Relaxed structures from a DFT study of Co on Bi's site in Bi2Se3 (R-3m)

They can include metastable forms and reference structures, such as a clean host or a free molecule. Learned potentials proposed many of the starting structures, and made any amorphous part.

A periodic cell (Bi19CoSe30), relaxed in r2SCAN+rVV10:
50
Lattice="-10.3616 3.5894 0 -4.1447 -4.7858 -9.76 -6.217 -5.9823 9.76" pbc="T T T"
Se -4.171 -4.783 -9.747
Bi -12.41 -2.393 -7.781
Bi -8.287 -2.409 -7.796
Se -14.525 -3.591 -6.282
Se -10.34 -3.621 -6.263
Se -6.247 -3.616 -6.256
Se -12.406 0.045 -6.248
Se -16.599 -4.805 -3.461
Se -8.296 -4.808 -3.454
Se -14.503 -1.215 -3.47
Se -6.223 -1.19 -3.451
Se -12.47 -4.797 -3.446
Se -10.308 -1.225 -3.431
Bi -18.673 -5.97 -1.894
Bi -14.534 -5.991 -1.924
Bi -10.376 -5.992 -1.893
Bi -6.218 -5.987 -1.915
Bi -12.448 -2.41 -1.89
Bi -8.298 -2.389 -1.926
Bi -4.138 -2.391 -1.932
Bi -10.349 1.226 -1.901
Se -16.596 -7.17 0.02
Se -12.442 -7.172 0.013
Se -8.307 -7.201 0.001
Se -10.345 -3.585 0
Se -8.301 -0.006 0.017
Se -4.16 0.001 -0.009
Se -5.934 -3.741 0.17
Se -14.491 -3.287 0.18
Se -12.696 -0.144 0.178
Co -14.501 -1.194 1.6
Bi -8.213 -4.775 1.936
Bi -16.528 -4.722 1.938
Bi -12.454 -4.724 1.927
Bi -6.2 -1.294 1.922
Bi -2.106 -1.279 1.922
Bi -10.443 -1.205 1.924
Bi -10.371 -8.353 2.007
Se -5.804 -5.743 3.125
Se -4.15 -2.86 3.124
Se -12.84 -2.163 3.128
Se -14.489 -5.953 3.482
Se -10.328 -5.93 3.513
Se -8.308 -2.409 3.476
Se -8.25 -7.166 6.29
Se -14.572 -3.628 6.312
Se -6.226 -3.589 6.302
Se -10.416 -3.527 6.305
Bi -12.468 -4.788 7.896
Bi -8.29 -4.762 7.86

A periodic cell (Bi19CoSe30, atomic moments summing to 2 μB), relaxed in r2SCAN+rVV10 with forces of up to 0.10 eV/Å left:
50
Lattice="-10.3616 3.5894 0 -4.1447 -4.7858 -9.76 -6.217 -5.9823 9.76" pbc="T T T"
Se -4.175 -4.787 -9.734
Bi -12.413 -2.388 -7.79
Bi -8.285 -2.405 -7.803
Se -14.52 -3.587 -6.275
Se -10.345 -3.616 -6.277
Se -6.247 -3.62 -6.261
Se -12.417 0.039 -6.264
Se -16.612 -4.802 -3.462
Se -12.461 -4.789 -3.455
Se -8.298 -4.82 -3.467
Se -14.517 -1.211 -3.482
Se -6.212 -1.178 -3.468
Se -10.361 -1.203 -3.443
Bi -18.678 -5.976 -1.894
Bi -14.526 -5.99 -1.926
Bi -10.375 -5.991 -1.895
Bi -6.233 -5.981 -1.921
Bi -12.445 -2.39 -1.924
Bi -8.264 -2.408 -1.9
Bi -4.154 -2.384 -1.946
Bi -10.38 1.198 -1.914
Se -16.591 -7.157 0.022
Se -12.446 -7.174 0.005
Se -8.311 -7.198 0
Se -10.336 -3.585 0.009
Se -6.151 -3.611 0.006
Se -8.278 -0.009 0.01
Se -4.16 0.002 -0.006
Se -14.501 -3.292 0.194
Se -12.69 -0.139 0.172
Co -14.46 -1.224 1.639
Bi -8.223 -4.774 1.907
Bi -16.524 -4.719 1.93
Bi -6.207 -1.279 1.897
Bi -2.1 -1.284 1.927
Bi -10.373 -8.375 1.986
Bi -12.426 -4.723 1.98
Bi -10.426 -1.227 1.971
Se -4.157 -2.849 3.147
Se -5.815 -5.739 3.154
Se -12.628 -2.275 3.304
Se -14.495 -5.952 3.487
Se -10.316 -5.939 3.499
Se -8.295 -2.408 3.462
Se -8.258 -7.161 6.284
Se -14.588 -3.64 6.321
Se -6.228 -3.588 6.307
Se -10.394 -3.526 6.319
Bi -12.467 -4.796 7.898
Bi -8.288 -4.755 7.874

A periodic cell (Bi19CoSe30, atomic moments summing to 3.5 μB), relaxed in r2SCAN+rVV10:
50
Lattice="-10.3616 3.5894 0 -4.1447 -4.7858 -9.76 -6.217 -5.9823 9.76" pbc="T T T"
Bi -12.417 -2.381 -7.809
Bi -8.291 -2.403 -7.808
Se -14.514 -3.582 -6.284
Se -10.351 -3.606 -6.28
Se -6.237 -3.604 -6.272
Se -12.414 0.041 -6.276
Se -16.602 -4.789 -3.472
Se -12.456 -4.793 -3.457
Se -8.288 -4.815 -3.465
Se -14.497 -1.211 -3.469
Se -6.204 -1.201 -3.458
Se -10.321 -1.232 -3.433
Bi -18.674 -5.98 -1.92
Bi -14.529 -5.951 -1.901
Bi -10.37 -5.993 -1.918
Bi -6.211 -5.988 -1.909
Bi -12.435 -2.402 -1.894
Bi -8.257 -2.419 -1.898
Bi -4.15 -2.405 -1.911
Bi -10.38 1.182 -1.895
Se -16.596 -7.175 0.004
Se -12.442 -7.163 0.002
Se -8.303 -7.192 0.002
Se -10.343 -3.591 0.002
Se -8.308 -0.013 0.015
Se -4.162 0.013 -0.003
Se -0.022 0.003 0.005
Se -6.08 -3.67 0.095
Se -14.496 -3.429 0.081
Se -12.595 -0.09 0.117
Co -14.463 -1.233 1.83
Bi -8.234 -4.772 1.926
Bi -16.536 -4.716 1.935
Bi -12.459 -4.739 1.932
Bi -6.197 -1.277 1.929
Bi -2.097 -1.257 1.928
Bi -10.42 -1.189 1.918
Bi -10.369 -8.367 1.969
Se -5.951 -5.81 3.232
Se -4.144 -2.692 3.228
Se -12.692 -2.238 3.244
Se -14.493 -5.95 3.491
Se -10.346 -5.937 3.479
Se -8.319 -2.387 3.468
Se -8.286 -7.191 6.299
Se -14.569 -3.617 6.294
Se -6.231 -3.597 6.277
Se -10.399 -3.547 6.301
Bi -12.453 -4.766 7.85
Bi -8.302 -4.774 7.838

A periodic cell (Bi19CoSe30, charge +2), relaxed in r2SCAN+rVV10:
50
Lattice="-10.3616 3.5894 0 -4.1447 -4.7858 -9.76 -6.217 -5.9823 9.76" pbc="T T T"
Bi -8.277 -2.473 -7.779
Bi -12.365 -2.334 -7.732
Se -10.331 -3.629 -6.242
Se -6.215 -3.629 -6.245
Se -14.49 -3.533 -6.243
Se -12.375 0.089 -6.24
Se -16.599 -4.79 -3.474
Se -8.309 -4.788 -3.485
Se -14.477 -1.206 -3.491
Se -6.206 -1.184 -3.455
Se -12.478 -4.801 -3.447
Se -10.294 -1.221 -3.445
Bi -12.503 -2.371 -1.952
Bi -8.287 -2.412 -1.977
Bi -18.665 -5.953 -1.895
Bi -14.542 -5.954 -1.94
Bi -10.369 -6.013 -1.921
Bi -6.236 -5.983 -1.923
Bi -4.129 -2.388 -1.898
Bi -10.386 1.223 -1.918
Se -10.377 -10.733 -0.013
Se -8.286 -7.18 0.003
Se -12.438 -7.143 0.026
Se -4.141 -0.004 -0.02
Se -16.597 -7.146 0.057
Se -10.237 -3.64 0.135
Se -14.495 -3.275 0.102
Se -8.441 -0.034 0.146
Se -5.949 -3.73 0.153
Se -12.66 -0.158 0.172
Co -14.495 -1.103 1.493
Bi -16.507 -4.812 1.875
Bi -12.568 -4.836 1.89
Bi -8.412 -4.695 1.884
Bi -6.153 -1.281 1.899
Bi -2.058 -1.239 1.896
Bi -10.28 -1.04 1.915
Bi -10.368 -8.365 1.981
Se -4.12 -2.795 3.061
Se -15.693 -2.237 3.238
Se -13.355 -2.282 3.273
Se -14.521 -6.031 3.482
Se -10.412 -5.902 3.466
Se -8.292 -2.361 3.455
Se -8.236 -7.14 6.272
Se -6.216 -3.588 6.281
Se -10.454 -3.539 6.292
Se -14.558 -3.654 6.366
Bi -12.396 -4.775 7.835
Bi -8.254 -4.781 7.847

A periodic cell (Bi19CoSe30, charge +2, atomic moments summing to 1.5 μB), relaxed in r2SCAN+rVV10 with forces of up to 0.20 eV/Å left:
50
Lattice="-10.3616 3.5894 0 -4.1447 -4.7858 -9.76 -6.217 -5.9823 9.76" pbc="T T T"
Se -4.169 -4.793 -9.722
Bi -12.412 -2.385 -7.766
Bi -8.291 -2.416 -7.781
Se -14.523 -3.588 -6.264
Se -10.34 -3.647 -6.237
Se -6.247 -3.632 -6.245
Se -12.404 0.056 -6.235
Se -16.603 -4.804 -3.496
Se -12.455 -4.802 -3.466
Se -8.277 -4.811 -3.475
Se -14.508 -1.206 -3.472
Se -6.194 -1.19 -3.475
Se -10.299 -1.228 -3.449
Bi -18.66 -5.966 -1.905
Bi -14.525 -5.988 -1.936
Bi -10.367 -6.005 -1.907
Bi -6.215 -5.999 -1.916
Bi -12.449 -2.415 -1.903
Bi -8.29 -2.393 -1.949
Bi -4.137 -2.394 -1.916
Bi -10.342 1.229 -1.92
Se -16.585 -7.157 0.03
Se -12.449 -7.156 0.018
Se -8.313 -7.205 0.01
Se -10.331 -3.592 0.005
Se -8.291 0.002 0.03
Se -4.17 0.006 0.011
Se -5.925 -3.773 0.206
Se -14.489 -3.256 0.207
Se -12.716 -0.161 0.197
Co -14.511 -1.179 1.605
Bi -8.242 -4.768 1.934
Bi -16.538 -4.737 1.925
Bi -12.473 -4.727 1.933
Bi -6.221 -1.281 1.941
Bi -2.089 -1.271 1.931
Bi -10.441 -1.187 1.917
Bi -10.371 -8.363 2.011
Se -5.795 -5.721 3.096
Se -4.16 -2.884 3.111
Se -12.856 -2.133 3.116
Se -14.497 -5.954 3.497
Se -10.338 -5.917 3.516
Se -8.339 -2.394 3.488
Se -8.275 -7.181 6.287
Se -14.561 -3.624 6.285
Se -6.231 -3.611 6.281
Se -10.393 -3.528 6.29
Bi -12.452 -4.789 7.88
Bi -8.29 -4.766 7.874

A periodic cell (Bi19CoSe30, charge +2, atomic moments summing to 3.3 μB), relaxed in r2SCAN+rVV10 with forces of up to 0.13 eV/Å left:
50
Lattice="-10.3616 3.5894 0 -4.1447 -4.7858 -9.76 -6.217 -5.9823 9.76" pbc="T T T"
Se -4.16 -4.777 -9.747
Bi -12.44 -2.388 -7.809
Bi -8.289 -2.405 -7.808
Se -14.528 -3.583 -6.273
Se -10.355 -3.601 -6.259
Se -6.232 -3.593 -6.255
Se -12.404 0.05 -6.277
Se -16.597 -4.797 -3.486
Se -12.442 -4.789 -3.481
Se -8.275 -4.801 -3.472
Se -14.476 -1.22 -3.479
Se -6.189 -1.211 -3.466
Se -10.292 -1.233 -3.425
Bi -18.675 -5.967 -1.916
Bi -14.517 -5.952 -1.912
Bi -10.365 -5.994 -1.932
Bi -6.205 -6.005 -1.941
Bi -12.443 -2.43 -1.902
Bi -8.291 -2.392 -1.938
Bi -4.137 -2.411 -1.923
Bi -10.327 1.238 -1.897
Se -16.579 -7.157 0.014
Se -12.444 -7.164 0.005
Se -8.299 -7.188 -0.005
Se -14.484 -3.587 -0.012
Se -10.316 -3.608 0.016
Se -8.32 0.005 0.033
Se -4.17 0.004 -0.005
Se -5.927 -3.773 0.238
Se -12.719 -0.168 0.231
Co -14.53 -1.08 1.735
Bi -16.535 -4.763 1.889
Bi -12.482 -4.749 1.898
Bi -10.447 -1.191 1.928
Bi -10.36 -8.353 1.985
Bi -8.234 -4.76 1.952
Bi -6.21 -1.242 1.993
Bi -2.112 -1.231 1.976
Se -5.808 -5.753 3.15
Se -12.85 -2.167 3.168
Se -4.155 -2.602 3.332
Se -14.502 -5.962 3.473
Se -10.343 -5.932 3.496
Se -8.324 -2.395 3.503
Se -8.289 -7.201 6.299
Se -14.571 -3.627 6.289
Se -10.41 -3.598 6.268
Se -6.232 -3.611 6.273
Bi -8.322 -4.769 7.823
Bi -12.436 -4.798 7.853

A periodic cell (Bi19CoSe30, charge +4), relaxed in r2SCAN+rVV10:
50
Lattice="-10.3616 3.5894 0 -4.1447 -4.7858 -9.76 -6.217 -5.9823 9.76" pbc="T T T"
Se -4.175 -4.774 -9.756
Bi -8.277 -2.466 -7.799
Bi -12.365 -2.315 -7.718
Se -6.221 -3.646 -6.269
Se -10.336 -3.629 -6.223
Se -14.515 -3.519 -6.24
Se -12.376 0.117 -6.243
Se -16.626 -4.775 -3.493
Se -12.515 -4.788 -3.488
Se -8.32 -4.785 -3.515
Se -14.525 -1.194 -3.477
Se -10.285 -1.235 -3.463
Se -6.147 -1.215 -3.432
Bi -10.378 -6.011 -1.963
Bi -14.549 -5.937 -1.953
Bi -12.524 -2.388 -1.98
Bi -8.297 -2.425 -1.984
Bi -6.263 -5.989 -1.927
Bi -18.674 -5.944 -1.911
Bi -4.117 -2.403 -1.879
Bi -10.376 1.197 -1.937
Se -8.324 -7.187 -0.014
Se -12.461 -7.148 0.003
Se -4.135 0.009 -0.016
Se -16.617 -7.156 0.061
Se -10.23 -3.629 0.133
Se -14.502 -3.217 0.095
Se -5.92 -3.725 0.199
Se -12.629 -0.192 0.24
Se -8.401 -0.043 0.184
Co -14.485 -1.031 1.503
Bi -16.498 -4.811 1.876
Bi -12.574 -4.835 1.868
Bi -8.447 -4.731 1.898
Bi -6.166 -1.278 1.938
Bi -2.028 -1.227 1.889
Bi -10.239 -1.065 1.945
Bi -10.366 -8.35 1.967
Se -4.092 -2.81 3.067
Se -15.675 -2.21 3.248
Se -13.345 -2.264 3.271
Se -14.515 -6.034 3.472
Se -10.443 -5.897 3.468
Se -8.237 -2.383 3.49
Se -8.233 -7.181 6.271
Se -6.218 -3.601 6.259
Se -10.44 -3.515 6.289
Se -14.557 -3.659 6.362
Bi -12.382 -4.778 7.838
Bi -8.265 -4.787 7.843

A periodic cell (Bi19CoSe30, charge +4, atomic moments summing to 2.9 μB), relaxed in r2SCAN+rVV10 with forces of up to 0.18 eV/Å left:
50
Lattice="-10.3616 3.5894 0 -4.1447 -4.7858 -9.76 -6.217 -5.9823 9.76" pbc="T T T"
Se -4.192 -4.81 -9.701
Bi -8.284 -2.43 -7.765
Bi -12.404 -2.392 -7.749
Se -14.543 -3.592 -6.277
Se -10.343 -3.656 -6.222
Se -6.231 -3.674 -6.24
Se -12.366 0.085 -6.238
Se -16.609 -4.778 -3.481
Se -12.454 -4.791 -3.463
Se -8.281 -4.812 -3.464
Se -14.509 -1.214 -3.486
Se -6.218 -1.188 -3.503
Se -10.319 -1.246 -3.449
Bi -4.142 -2.38 -1.956
Bi -18.664 -5.951 -1.903
Bi -14.524 -5.988 -1.944
Bi -10.367 -6.013 -1.893
Bi -6.223 -5.977 -1.919
Bi -12.456 -2.405 -1.923
Bi -8.294 -2.395 -1.949
Bi -10.349 1.233 -1.925
Se -12.458 -7.158 0.039
Se -8.31 -7.205 0.027
Se -10.331 -3.596 0.013
Se -4.162 -0.005 0.018
Se -16.587 -7.15 0.063
Se -8.275 0.01 0.056
Se -5.915 -3.757 0.204
Se -14.485 -3.253 0.209
Se -12.719 -0.166 0.187
Co -14.501 -1.199 1.577
Bi -16.528 -4.752 1.932
Bi -8.249 -4.758 1.934
Bi -12.456 -4.742 1.936
Bi -6.238 -1.266 1.945
Bi -2.082 -1.262 1.915
Bi -10.429 -1.19 1.902
Bi -10.361 -8.356 2.004
Se -5.772 -5.707 3.102
Se -4.164 -2.925 3.093
Se -12.854 -2.135 3.11
Se -14.495 -5.953 3.499
Se -10.359 -5.914 3.52
Se -8.345 -2.385 3.487
Se -8.262 -7.165 6.271
Se -14.561 -3.628 6.3
Se -6.23 -3.614 6.288
Se -10.395 -3.521 6.283
Bi -12.448 -4.799 7.862
Bi -8.304 -4.758 7.876

A periodic cell (Bi19CoSe30, charge -2, atomic moments summing to 1.9 μB), relaxed in r2SCAN+rVV10 with forces of up to 0.33 eV/Å left:
50
Lattice="-10.3616 3.5894 0 -4.1447 -4.7858 -9.76 -6.217 -5.9823 9.76" pbc="T T T"
Bi -12.44 -2.402 -7.842
Bi -8.294 -2.382 -7.832
Se -14.525 -3.603 -6.29
Se -10.355 -3.586 -6.294
Se -6.239 -3.589 -6.291
Se -12.425 0.02 -6.291
Se -16.584 -4.792 -3.466
Se -12.448 -4.801 -3.46
Se -8.294 -4.797 -3.461
Se -14.515 -1.207 -3.477
Se -6.218 -1.219 -3.458
Se -10.314 -1.231 -3.421
Bi -18.683 -5.993 -1.909
Bi -10.369 -5.984 -1.913
Bi -6.204 -5.977 -1.897
Bi -14.532 -5.931 -1.879
Bi -12.431 -2.394 -1.876
Bi -8.238 -2.414 -1.864
Bi -4.14 -2.402 -1.909
Bi -10.41 1.166 -1.851
Se -16.596 -7.196 -0.01
Se -12.434 -7.198 -0.011
Se -8.3 -7.185 -0.003
Se -10.369 -3.59 -0.021
Se -14.502 -3.5 0.024
Se -8.286 0.006 -0.019
Se -4.148 0.007 -0.002
Se -6.048 -3.677 0.092
Se -12.534 -0.067 0.059
Co -14.538 -1.164 1.843
Bi -10.371 -8.358 1.945
Bi -12.444 -4.694 1.942
Bi -6.17 -1.281 1.947
Bi -2.143 -1.273 1.936
Bi -10.446 -1.232 1.935
Bi -8.191 -4.809 1.962
Bi -16.548 -4.693 1.952
Se -12.697 -2.232 3.22
Se -5.987 -5.854 3.284
Se -4.145 -2.606 3.295
Se -14.497 -5.937 3.483
Se -10.343 -5.949 3.482
Se -8.281 -2.414 3.485
Se -8.279 -7.196 6.285
Se -14.555 -3.608 6.303
Se -10.382 -3.564 6.289
Se -6.222 -3.594 6.272
Bi -8.315 -4.765 7.824
Bi -12.473 -4.765 7.856
Se -6.217 -5.973 9.75

A periodic cell (Bi19CoSe30, charge -1, atomic moments summing to 1 μB), relaxed in r2SCAN+rVV10 with forces of up to 0.12 eV/Å left:
50
Lattice="-10.3616 3.5894 0 -4.1447 -4.7858 -9.76 -6.217 -5.9823 9.76" pbc="T T T"
Bi -12.43 -2.389 -7.819
Bi -8.288 -2.392 -7.812
Se -14.533 -3.601 -6.284
Se -10.356 -3.59 -6.285
Se -6.238 -3.589 -6.273
Se -12.416 0.033 -6.287
Se -16.597 -4.79 -3.469
Se -12.463 -4.793 -3.461
Se -8.289 -4.799 -3.465
Se -14.501 -1.208 -3.471
Se -6.22 -1.202 -3.457
Se -10.323 -1.228 -3.418
Bi -18.688 -5.975 -1.895
Bi -14.536 -5.951 -1.892
Bi -10.373 -5.987 -1.91
Bi -6.213 -5.982 -1.906
Bi -12.438 -2.405 -1.878
Bi -8.256 -2.409 -1.874
Bi -4.145 -2.39 -1.914
Bi -10.37 1.206 -1.886
Se -16.602 -7.177 0.008
Se -12.438 -7.194 -0.008
Se -8.3 -7.189 -0.008
Se -10.35 -3.598 0.006
Se -8.31 0.007 -0.005
Se -4.162 0.01 -0.004
Se -6.065 -3.658 0.08
Se -14.494 -3.438 0.085
Se -12.686 -0.141 0.181
Co -14.488 -1.193 1.674
Bi -8.182 -4.784 1.937
Bi -16.514 -4.705 1.923
Bi -12.436 -4.724 1.948
Bi -6.18 -1.28 1.937
Bi -2.135 -1.283 1.942
Bi -10.453 -1.228 1.946
Bi -10.363 -8.364 1.968
Se -5.834 -5.773 3.155
Se -4.16 -2.672 3.248
Se -12.686 -2.273 3.251
Se -14.497 -5.949 3.484
Se -10.314 -5.95 3.485
Se -8.291 -2.409 3.479
Se -8.28 -7.187 6.283
Se -14.587 -3.634 6.309
Se -6.234 -3.591 6.28
Se -10.406 -3.541 6.304
Bi -8.307 -4.765 7.848
Bi -12.465 -4.786 7.891
Se -6.234 -5.973 9.748

A periodic cell (Bi19CoSe30, charge +1, atomic moments summing to 0.7 μB), relaxed in r2SCAN+rVV10:
50
Lattice="-10.3616 3.5894 0 -4.1447 -4.7858 -9.76 -6.217 -5.9823 9.76" pbc="T T T"
Se -4.171 -4.779 -9.746
Bi -12.403 -2.392 -7.782
Bi -8.278 -2.412 -7.787
Se -14.522 -3.585 -6.285
Se -10.333 -3.627 -6.261
Se -6.233 -3.614 -6.252
Se -12.398 0.049 -6.248
Se -16.6 -4.796 -3.47
Se -8.278 -4.81 -3.463
Se -14.483 -1.208 -3.472
Se -6.201 -1.174 -3.476
Se -12.455 -4.796 -3.449
Se -10.293 -1.223 -3.445
Bi -8.284 -2.386 -1.951
Bi -18.667 -5.969 -1.901
Bi -14.533 -5.988 -1.936
Bi -10.37 -5.996 -1.899
Bi -6.214 -5.982 -1.92
Bi -12.441 -2.407 -1.897
Bi -4.138 -2.389 -1.925
Bi -10.339 1.236 -1.923
Se -16.583 -7.162 0.02
Se -12.435 -7.155 0.016
Se -8.289 -7.196 0.004
Se -10.323 -3.583 -0.005
Se -8.313 0.004 0.001
Se -4.181 0.006 -0.007
Se -5.934 -3.754 0.184
Se -14.473 -3.284 0.193
Se -12.717 -0.148 0.182
Co -14.511 -1.199 1.613
Bi -8.234 -4.752 1.926
Bi -16.532 -4.743 1.93
Bi -12.459 -4.717 1.934
Bi -6.211 -1.278 1.918
Bi -2.1 -1.268 1.922
Bi -10.439 -1.184 1.911
Bi -10.366 -8.36 2.002
Se -5.816 -5.736 3.1
Se -4.165 -2.845 3.115
Se -12.839 -2.147 3.128
Se -14.476 -5.951 3.496
Se -10.317 -5.921 3.512
Se -8.336 -2.391 3.474
Se -8.275 -7.166 6.291
Se -14.572 -3.615 6.284
Se -6.232 -3.6 6.301
Se -10.409 -3.527 6.299
Bi -12.461 -4.777 7.876
Bi -8.29 -4.756 7.868

A periodic cell (Bi19CoSe30, charge +1, atomic moments summing to 2.6 μB), relaxed in r2SCAN+rVV10:
50
Lattice="-10.3616 3.5894 0 -4.1447 -4.7858 -9.76 -6.217 -5.9823 9.76" pbc="T T T"
Se -4.171 -4.791 -9.738
Bi -12.421 -2.382 -7.798
Bi -8.287 -2.402 -7.797
Se -14.52 -3.577 -6.268
Se -10.348 -3.62 -6.27
Se -6.243 -3.606 -6.251
Se -12.422 0.053 -6.275
Se -16.611 -4.8 -3.48
Se -12.454 -4.783 -3.459
Se -8.288 -4.817 -3.472
Se -14.487 -1.214 -3.468
Se -6.194 -1.192 -3.468
Se -10.319 -1.228 -3.438
Bi -18.673 -5.974 -1.914
Bi -14.525 -5.982 -1.932
Bi -10.373 -5.997 -1.909
Bi -6.22 -5.988 -1.922
Bi -12.439 -2.406 -1.908
Bi -8.26 -2.417 -1.913
Bi -4.158 -2.396 -1.926
Bi -10.349 1.206 -1.932
Se -16.585 -7.152 0.021
Se -12.452 -7.166 -0.003
Se -8.308 -7.195 -0.005
Se -10.323 -3.6 0.016
Se -8.292 0 0.012
Se -4.171 0.008 -0.003
Se -6.09 -3.677 0.077
Se -14.495 -3.359 0.137
Se -12.715 -0.158 0.225
Co -14.465 -1.202 1.673
Bi -8.237 -4.752 1.913
Bi -16.532 -4.733 1.911
Bi -6.225 -1.269 1.92
Bi -2.097 -1.257 1.946
Bi -10.379 -8.365 1.98
Bi -12.45 -4.725 1.97
Bi -10.435 -1.206 1.967
Se -5.809 -5.733 3.137
Se -4.163 -2.782 3.173
Se -12.682 -2.249 3.276
Se -14.504 -5.949 3.495
Se -10.331 -5.933 3.496
Se -8.32 -2.393 3.486
Se -8.275 -7.181 6.295
Se -14.579 -3.636 6.291
Se -6.229 -3.599 6.29
Se -10.391 -3.546 6.305
Bi -12.452 -4.798 7.879
Bi -8.295 -4.76 7.86

A periodic cell (Bi19CoSe30, charge +1, atomic moments summing to 4.1 μB), relaxed in r2SCAN+rVV10 with forces of up to 0.12 eV/Å left:
50
Lattice="-10.3616 3.5894 0 -4.1447 -4.7858 -9.76 -6.217 -5.9823 9.76" pbc="T T T"
Se -4.18 -4.789 -9.735
Bi -12.422 -2.38 -7.803
Bi -8.292 -2.405 -7.812
Se -14.528 -3.582 -6.288
Se -10.349 -3.613 -6.277
Se -6.245 -3.61 -6.27
Se -12.424 0.036 -6.266
Se -16.597 -4.791 -3.477
Se -12.45 -4.788 -3.462
Se -8.273 -4.81 -3.464
Se -14.501 -1.22 -3.474
Se -6.199 -1.2 -3.471
Se -10.325 -1.235 -3.424
Bi -18.659 -5.981 -1.935
Bi -10.362 -5.995 -1.927
Bi -6.207 -5.982 -1.909
Bi -14.513 -5.948 -1.9
Bi -12.437 -2.401 -1.887
Bi -8.259 -2.409 -1.903
Bi -4.149 -2.409 -1.923
Bi -10.385 1.195 -1.899
Se -16.594 -7.175 0.007
Se -12.442 -7.166 0.002
Se -8.309 -7.194 0.009
Se -10.339 -3.599 0.004
Se -8.288 -0.008 0.022
Se -4.161 0.014 -0.011
Se -6.056 -3.681 0.112
Se -14.499 -3.416 0.122
Se -12.577 -0.076 0.104
Co -14.497 -1.18 1.836
Bi -8.232 -4.778 1.938
Bi -16.544 -4.739 1.934
Bi -12.466 -4.74 1.935
Bi -6.218 -1.262 1.917
Bi -10.436 -1.199 1.924
Bi -2.087 -1.243 1.915
Bi -10.372 -8.363 1.981
Se -5.944 -5.834 3.241
Se -4.157 -2.722 3.226
Se -12.713 -2.237 3.242
Se -14.503 -5.958 3.491
Se -10.344 -5.936 3.493
Se -8.313 -2.386 3.469
Se -8.282 -7.194 6.287
Se -14.562 -3.616 6.28
Se -6.217 -3.601 6.266
Se -10.385 -3.534 6.295
Bi -12.456 -4.771 7.837
Bi -8.302 -4.769 7.826

A periodic cell (Bi19CoSe30, charge +3, atomic moments summing to 0.9 μB), relaxed in r2SCAN+rVV10:
50
Lattice="-10.3616 3.5894 0 -4.1447 -4.7858 -9.76 -6.217 -5.9823 9.76" pbc="T T T"
Bi -8.272 -2.47 -7.782
Bi -12.362 -2.33 -7.733
Se -10.331 -3.626 -6.235
Se -6.205 -3.623 -6.246
Se -14.486 -3.521 -6.234
Se -12.366 0.095 -6.238
Se -16.611 -4.79 -3.49
Se -12.483 -4.798 -3.463
Se -8.312 -4.791 -3.499
Se -14.475 -1.192 -3.493
Se -10.27 -1.224 -3.461
Se -6.162 -1.198 -3.445
Bi -14.546 -5.955 -1.953
Bi -12.502 -2.394 -1.973
Bi -8.291 -2.424 -1.988
Bi -10.367 -6.017 -1.932
Bi -6.243 -5.999 -1.947
Bi -18.672 -5.95 -1.902
Bi -4.122 -2.399 -1.898
Bi -10.376 1.214 -1.925
Se -10.383 -10.733 -0.012
Se -8.289 -7.176 -0.006
Se -12.442 -7.138 0.024
Se -4.149 0.002 -0.015
Se -16.597 -7.142 0.057
Se -10.23 -3.634 0.133
Se -14.489 -3.26 0.084
Se -5.946 -3.755 0.2
Se -12.647 -0.184 0.222
Se -8.442 -0.039 0.157
Co -14.491 -1.05 1.476
Bi -16.517 -4.83 1.861
Bi -12.573 -4.846 1.867
Bi -8.452 -4.717 1.905
Bi -6.166 -1.253 1.916
Bi -2.031 -1.215 1.905
Bi -10.361 -8.369 1.973
Bi -10.245 -1.047 1.958
Se -4.118 -2.776 3.067
Se -15.69 -2.21 3.231
Se -13.371 -2.266 3.271
Se -14.519 -6.023 3.477
Se -10.437 -5.905 3.471
Se -8.277 -2.368 3.479
Se -8.268 -7.16 6.279
Se -6.228 -3.599 6.276
Se -10.465 -3.537 6.288
Se -14.57 -3.658 6.361
Bi -12.387 -4.782 7.845
Bi -8.265 -4.781 7.849

A periodic cell (Bi19CoSe30, charge +3, atomic moments summing to 2.6 μB), relaxed in r2SCAN+rVV10 with forces of up to 0.16 eV/Å left:
50
Lattice="-10.3616 3.5894 0 -4.1447 -4.7858 -9.76 -6.217 -5.9823 9.76" pbc="T T T"
Bi -8.278 -2.453 -7.801
Bi -12.387 -2.297 -7.754
Se -6.189 -3.587 -6.251
Se -12.366 0.096 -6.256
Se -10.349 -3.585 -6.236
Se -14.496 -3.505 -6.246
Se -16.627 -4.788 -3.522
Se -12.444 -4.777 -3.501
Se -8.283 -4.791 -3.499
Se -6.194 -1.258 -3.47
Se -14.46 -1.216 -3.485
Se -10.279 -1.251 -3.425
Bi -10.359 -6.015 -1.962
Bi -14.524 -5.948 -1.956
Bi -12.493 -2.428 -1.955
Bi -8.28 -2.439 -1.956
Bi -18.678 -5.95 -1.923
Bi -6.221 -6.033 -1.947
Bi -4.133 -2.424 -1.876
Bi -10.383 1.212 -1.901
Se -14.5 -3.683 -0.126
Se -16.587 -7.153 0.025
Se -12.446 -7.158 0
Se -8.29 -7.17 -0.014
Se -4.154 -0.004 -0.015
Se -10.244 -3.643 0.133
Se -8.417 -0.044 0.176
Se -5.914 -3.741 0.268
Se -12.698 -0.163 0.282
Bi -12.562 -4.878 1.818
Bi -16.515 -4.844 1.796
Co -14.495 -0.728 1.775
Bi -8.442 -4.705 1.907
Bi -2.033 -1.138 1.921
Bi -10.266 -1.034 1.945
Bi -10.334 -8.348 1.958
Bi -6.186 -1.182 1.964
Se -15.668 -2.193 3.243
Se -4.105 -2.482 3.327
Se -13.357 -2.242 3.261
Se -14.524 -6.022 3.457
Se -10.433 -5.939 3.46
Se -8.291 -2.361 3.492
Se -10.454 -3.678 6.212
Se -6.238 -3.608 6.235
Se -8.256 -7.212 6.268
Se -14.591 -3.663 6.344
Bi -12.38 -4.825 7.79
Bi -8.317 -4.806 7.784
Se -6.237 -5.974 9.759
